First-principles data

Task: estimate the PBEsol result for orthorhombic barium hydride.
Answer: calculated band gap 2.59 eV

Experiment gives PbS (Fm-3m) a band gap of 0.4 eV (bulk).
Q: What does HSE06@PBE give for rock-salt lead sulfide?
A: The calculated band gap is 0.81 eV.

Task: estimate the PBE result for NaGaOS [P3m1].
Answer: calculated band gap 0.00 eV

When Ta2O5 (phase not stated) is measured, the band gap is 4.0 eV (approximate).
Task: estimate the optB86b-vdW result for tantalum pentoxide [Cmmm].
Answer: calculated band gap 2.17 eV

Task: estimate the SCAN result for TaMoS2Se2 [P3m1] (pressure: 1.5 GPa).
Answer: calculated band gap 0.00 eV

Task: estimate the PBEsol result for Sc2GaAlO6 [R3] ([0001], [1-100] shear strain component = +0.75%).
Answer: calculated band gap 4.40 eV

Q: What does PBE give for Tl3ClBr2 [P-6m2] (-2.4% biaxial strain in the (0001) plane)?
A: The calculated band gap is 2.19 eV.

Q: What does GLLB-SC give for TaNbO5 [Immm] (pressure: 4.5 GPa)?
A: The calculated band gap is 4.04 eV.

Task: estimate the PBE0@PBE result for GeBi3SbSe7 [P3m1] (remark: doubtful: the step to a band edge, which was taken from another method's bands, may not hold here).
Answer: calculated band gap 0.90 eV

In the lab, unstrained LiNbO3 (R3c) shows a band gap of 4.0 eV (approximate value).
Task: estimate the PBE result for ferroelectric lithium niobate (-1% uniaxial strain parallel to [11-20]).
Answer: calculated band gap 3.52 eV

Experimentally, Mo2Se3Te (alloy, P63/mmc) has an optical gap of 1.42 eV (1 layer, photoluminescence peak).
Q: What does HSE06@PBE give for Mo2Se3Te [P3m1] (P3m1 order with 24% unlike pairs)?
A: The calculated band gap is 1.13 eV.

Task: estimate the GW (G₀W₀@PBE) result for H2SnMoO6 [R-3].
Answer: calculated band gap 2.56 eV

Task: estimate the PBE+D3(BJ) result for Si2GeO6 [C2] (-0.75% uniaxial strain parallel to [100]).
Answer: calculated band gap 4.62 eV

Task: estimate the HSE06@PBE result for Li2AgCl3 [C2/m].
Answer: calculated band gap 4.52 eV

As measured, YNbO4 (monoclinic fergusonite, C2/c) at ambient pressure has a band gap of 4.55 eV (powder, UV-vis diffuse reflectance).
Q: What does GW (G₀W₀@PBE) give for yttrium niobate [Cmmm] (pressure: 7.5 GPa)?
A: The calculated band gap is 3.61 eV.

Q: What does revPBE give for Zr2CTl [P63/mmc]?
A: The calculated band gap is 0.00 eV.